Calculated properties

PbSnSSe in R3m, (11-20) surface, 4.3 Å film by PBE0@PBE -> calculated smallest direct gap 2.776 eV
Sn3GeSi2 in Imm2, (010) surface, H-terminated 6.5 Å slab by revPBE -> calculated smallest direct gap 0.457 eV
epsilon-InSe in P-6m2, sheet, 3 layers by DFT (r2SCAN) -> calculated smallest direct gap 1.197 eV [experiment: InSe (P-6m2): optical gap 1.9 eV (film, 2 layers, 300 K, photoluminescence)]
SnSi2 in P3m1, (11-20) surface, H-terminated 8.3 Å slab by hybrid DFT (HSE06) -> calculated smallest direct gap 1.822 eV
tetragonal CaC2, (110) surface, 10.8 Å thick film by HSE06@PBE -> calculated smallest direct gap 3.113 eV
ordered InSe0.5S0.5 in R3m, two-dimensional crystal, number of layers: 2 by DFT (LDA) -> calculated smallest direct gap 1.062 eV
defect stannite ZnGa2S4, (101) surface, 9.3 Å thick film by DFT (r2SCAN) -> calculated smallest direct gap 2.539 eV
double perovskite MgLa2TiO6, (010) surface, 11.1 Å thick film by BLYP -> calculated smallest direct gap 3.016 eV
PtPBr in P3m1, two-dimensional crystal, number of layers: 2 by rSCAN -> calculated smallest direct gap 1.814 eV
YSc2AlN4 in C2/m, (010) surface, 8.0 Å thick film by hybrid DFT (HSE06) -> calculated smallest direct gap 1.795 eV
Ge2Sc2Se5 in P-3m1 by DFT (LDA) -> calculated smallest direct gap 0.629 eV
ordered Si0.5Sn0.5 in R-3m, (0001) surface, H-terminated 13.7 Å slab by PBE+D3 -> calculated smallest direct gap 0.709 eV
YNbO4 in P2/c, (010) surface, 10.8 Å thick film by PBE0@PBE -> calculated smallest direct gap 6.055 eV [experiment: bulk YNbO4 (C2/c): optical gap 4.3 eV (luminescence excitation spectrum)]
orthorhombic MgSiN2 in Pna21, (010) surface, 16.2 Å thick film by HSE06@PBE -> calculated smallest direct gap 4.508 eV [experiment: MgSiN2 (Pna21): smallest direct gap 6.35 eV (film, optical transmittance)]
ReSSe in P-1, two-dimensional crystal, 1-layer by HSE06@PBE -> calculated smallest direct gap 1.938 eV [experiment: bulk ReSSe (alloy, P-1): optical gap 1.39 eV (exciton peak in optical absorption)]
zinc-blende AlN by PBEsol+D3 -> calculated smallest direct gap 4.090 eV [experiment: AlN (F-43m): smallest direct gap 5.93 eV (film, spectroscopic ellipsometry)]